Computed values

formula & space group & system & expt. & theory & remark & calculated E$_{g}$ [eV] \\
\hline
Pt$_{3}$Ir$_{2}$Co$_{5}$ & No. 156 & +2.25% biaxial strain in the (0001) plane & - & TM & - & 0.0 \\
SrCuMnGe2 & I-4m2 & +3% uniaxial strain along [001] & - & hybrid DFT (HSE06) & - & 0.0 \\
GdY$_{2}$Ag$_{3}$In$_{3}$ & No. 38 & +1% biaxial strain in the (001) plane, other dimensions held & - & DFT (PBEsol) & - & 0.0 \\
Ga$_{7}$N$_{2}$As$_{3}$Sb$_{2}$ & No. 160 & - & - & DFT (PBEsol) & - & 0.0 \\
Be$_{2}$ZnHg$_{5}$S$_{8}$ & No. 5 & - & - & SG4 & - & 0.7 \\
ZrTi$_{2}$Se$_{6}$ & No. 12 & +1% biaxial strain in the (001) plane & - & r2SCAN+D3(BJ) & - & 0.0 \\
Cs$_{2}$NaLi$_{2}$Br$_{5}$ & No. 1 & - & - & GW (G0W0@r2SCAN) & - & 6.8 \\
Ca3GdNP2 & Immm & - & - & HSEsol & - & 0.9 \\
Ta5Mn4Ni & P4/mmm & +3% biaxial strain in the (001) plane & - & hybrid DFT (HSE06) & - & 0.0 \\
CuN$_{3}$ & No. 141 & - & CuN3 (I41/a): band gap = 4.17 eV & DSH & - & 2.6 \\
beta-PbO & No. 57 & +1.6% uniaxial strain along [001], other dimensions held & unstrained PbO (Pbcm): band gap = 2.7 eV (at an unstated temperature) & CAM-B3LYP & - & 5.9 \\
Ba$_{4}$CuNiF$_{12}$ & No. 12 & - & - & hybrid DFT (HSE06) & - & 3.8 \\
Hf$_{2}$MoAs$_{6}$ & No. 21 & - & - & optB88-vdW & - & 0.0 \\
K$_{2}$SnHfSe$_{4}$ & No. 74 & - & - & B1WC & - & 1.1 \\
ordered Ge$_{1.5}$Si$_{1.5}$N$_{4}$ & No. 146 & +3% uniaxial strain along [0001], other dimensions held & - & LC-ωPBE & - & 10.1 \\
K$_{2}$PdTe$_{2}$ & No. 36 & - & - & DFT-LDA & - & 0.8 \\
Hf$_{2}$FeMg & No. 123 & - & - & PBEsol+DMFT & - & 0.0 \\
Ru$_{3}$Ir$_{4}$Co & No. 38 & - & - & DFT (r2SCAN) & - & 0.0 \\
Pb$_{2}$Sn$_{2}$SeS$_{3}$ & No. 65 & +1% uniaxial strain along [001] & - & hybrid DFT (HSE06) & - & 0.0 \\
Zr4SSe6Te & P3m1 & - & - & rVV10 & - & 0.0 \\
Na$_{2}$TiF$_{6}$ & No. 162 & - & - & WC+SOC & - & 5.0 \\
In7AlN8 & Amm2 & - & - & HSE12 & - & 1.3 \\
PbGe$_{2}$Cl$_{6}$ & No. 12 & -1% uniaxial strain along [100] & - & DFT-LDA & - & 2.5 \\
V5Ru4Ir & P4/mmm & - & - & DFT (r2SCAN) & - & 0.0 \\
AgAlSe$_{2}$ & No. 115 & +3% biaxial strain in the (001) plane & unstrained AgAlSe2 (chalcopyrite, I-42d): band gap = 2.55 eV & hybrid DFT (HSE06) & - & 1.7 \\
ordered Hf$_{0.75}$Zr$_{0.25}$S$_{2}$ & No. 166 & - & - & rev-vdW-DF2 & - & 0.8 \\
NpAu$_{2}$Ge$_{2}$ & No. 139 & +0.75% uniaxial strain along [100] & - & AM05 & not the ground state & 0.0 \\
Li2Se & Pn-3m & - & - & M11 & - & 7.9 \\
Nb$_{3}$Al$_{2}$Mo$_{3}$ & No. 71 & - & - & hybrid DFT (HSE06) & - & 0.0 \\
Pb$_{2}$Hg$_{2}$SeTe$_{3}$ & No. 8 & - & - & sX-LDA & - & 0.4 \\
SrZnSi$_{2}$O$_{6}$ & No. 148 & - & - & DD-r2SCANH & - & 7.3 \\
Fe$_{4}$Cu$_{3}$Pt$_{2}$ & No. 44 & - & - & hybrid DFT (HSE06) & - & 0.0 \\